TaMnCoAl (F-43m) was studied in GAM, where its longitudinal sound velocity v_l (polycrystalline) equals 6.139 km/s, its speed of sound (shear waves, polycrystal) equals 3.638 km/s and its θ_D^el equals 510.7 K.

Be3HgS4 (beryllium mercury sulfide) (P-43m, no. 215) was studied in PET-OMat-S (machine-learned potential), where its longitudinal sound velocity v_l (polycrystalline) equals 5.507 km/s, its speed of sound (shear waves, polycrystal) equals 2.967 km/s and its θ_D^el equals 381.8 K.

Within PBEsol, Co5Si6 (Immm) is found to have a longitudinal sound velocity v_l (polycrystalline) of 6.810 km/s, a speed of sound (shear waves, polycrystal) of 3.146 km/s and a θ_D^el of 475.3 K.

Within PBEsol, aluminium (Fm-3m, no. 225) is found to have a longitudinal sound velocity v_l (polycrystalline) of 6.696 km/s, a speed of sound (shear waves, polycrystal) of 3.345 km/s and a θ_D^el of 441.9 K. In the lab, Al (Fm-3m) shows a longitudinal speed of sound of 6.42 km/s (polycrystal, 295 K), a transverse speed of sound of 3.1 km/s (273 K) and a Debye temperature of 395 K (approximate value).

Within PBEsol, cubic inverse perovskite Sr3SiO is found to have a longitudinal sound velocity v_l (polycrystalline) of 5.126 km/s, a speed of sound (shear waves, polycrystal) of 3.173 km/s and a θ_D^el of 356.6 K.

the Ta-Nb compound TaNb (Pmm2, no. 25) was studied in PBEsol, where its longitudinal sound velocity v_l (polycrystalline) equals 4.558 km/s, its speed of sound (shear waves, polycrystal) equals 2.065 km/s and its θ_D^el equals 266.5 K. In experiments on Nb0.5Ta0.5 (alloy, Im-3m), the Debye temperature is 261 K.

Within PET-OMat-S (machine-learned potential), the Cr-Pd compound CrPd12 (Im-3, no. 204) (remark: not the ground state) is found to have a longitudinal sound velocity v_l (polycrystalline) of 4.571 km/s, a speed of sound (shear waves, polycrystal) of 2.074 km/s and a θ_D^el of 279.2 K.

MgNbCu2 (Fm-3m) was studied in PET-OMat-S (machine-learned potential), where its longitudinal sound velocity v_l (polycrystalline) equals 5.225 km/s, its speed of sound (shear waves, polycrystal) equals 2.681 km/s and its θ_D^el equals 362.1 K.

Within MACE-MPA-0 (machine-learned potential), Li3AsSe4 (P-43m, no. 215) is found to have a longitudinal sound velocity v_l (polycrystalline) of 3.063 km/s, a speed of sound (shear waves, polycrystal) of 1.679 km/s and a θ_D^el of 189.7 K.

Within PBEsol, Cr2TaMoC4 (chromium tantalum molybdenum carbide) (P2/m, no. 10) is found to have a longitudinal sound velocity v_l (polycrystalline) of 7.665 km/s, a speed of sound (shear waves, polycrystal) of 4.393 km/s and a θ_D^el of 685.5 K.

Within HSE06, the Ru-Mn compound RuMn (P4/mmm, no. 123) (remark: doubtful: it relaxed to a cell whose proportions differ from the given one's by over 8%) is found to have a longitudinal sound velocity v_l (polycrystalline) of 4.784 km/s, a speed of sound (shear waves, polycrystal) of 2.233 km/s and a θ_D^el of 304.0 K.

Within PBEsol, Ba2AuN (barium gold nitride) (R3m, no. 160) is found to have a longitudinal sound velocity v_l (polycrystalline) of 2.895 km/s, a speed of sound (shear waves, polycrystal) of 1.462 km/s and a θ_D^el of 163.4 K.

the Eu-Cu-Al compound EuCu2Al (R-3m, no. 166) was studied in HSE06, where its longitudinal sound velocity v_l (polycrystalline) equals 3.722 km/s, its speed of sound (shear waves, polycrystal) equals 2.001 km/s and its θ_D^el equals 240.5 K.

Li2GeTe3 (P1, no. 1) was studied in r2SCAN, where its longitudinal sound velocity v_l (polycrystalline) equals 2.549 km/s, its speed of sound (shear waves, polycrystal) equals 1.381 km/s and its θ_D^el equals 148.6 K.

Within PBEsol, the Ta-V-Fe compound Ta2VFe3 (R-3m, no. 166) is found to have a longitudinal sound velocity v_l (polycrystalline) of 5.444 km/s, a speed of sound (shear waves, polycrystal) of 2.803 km/s and a θ_D^el of 398.4 K.

Ti4CoNi3 (P-1) (P-1 order with 50% unlike pairs) was studied in PBEsol, where its longitudinal sound velocity v_l (polycrystalline) equals 5.620 km/s, its speed of sound (shear waves, polycrystal) equals 2.377 km/s and its θ_D^el equals 339.2 K.